{"compound": "SnSiSe4", "system": "sheet", "method": "PW91", "remark": "doubtful", "density of states within about 0.4 eV of the Fermi level [states/eV per atom]": 0.132}
{"compound": "WCrPN", "space_group": "P3m1", "method": "PET-OMat-S (machine-learned potential)", "elastic constant C44 [GPa]": 178.5, "highest zone-centre vibration of the computed cell [cm⁻¹]": 497.8, "energy of mixing from WCrN2 and WCrP2 in the P3m1 structure [meV/atom]": 137.1, "Poisson's ratio (Hill average)": 0.248, "longitudinal speed of sound in a polycrystal [km/s]": 6.374, "transverse speed of sound in a polycrystal [km/s]": 3.691}
{"compound": "MgCd₂ZnS₄", "space_group": "Amm2, #38", "method": "PBE", "energy of formation [eV/atom]": -0.85}
{"compound": "(112̄0)-oriented ZnCdSe₂ surface", "space_group": "R3m, #160", "system": "t_film = 4.1 Å", "method": "HSE06@PBE", "calculated smallest direct gap [eV]": 3.004, "lab value": "bulk ZnCdSe2 (alloy, F-43m): band gap = 2.1 eV (experimental value quoted from Adachi's 2009 compilation)"}
{"compound": "(010)-oriented CoNiSi₂ surface", "space_group": "Pmc2₁, #26", "system": "t_film = 11.6 Å", "method": "r2SCAN", "work function [eV]": 4.16}
{"compound": "AgAu", "space_group": "P4/mmm, #123", "method": "PET-OMAD-S (machine-learned potential)", "volume [Å³/atom]": 16.8}
{"compound": "GaAl2N3", "space_group": "P3m1", "system": "O substituting for N (site 5 of 6), 1 in 24", "method": "PBE", "lattice constant a [Å]": 3.166, "lattice constant c [Å]": 15.35, "mean distance from the doped site to its 4 nearest neighbours [Å]": 1.978, "change in volume per atom [%]": 0.910}
{"compound": "wurtzite ZnO", "space_group": "P63mc", "system": "(10-10) surface, 11.2 Å film", "method": "LDA", "ionization energy [eV]": 6.15, "lab value": "ionisation energy = 7.82 eV ((10-10) face)"}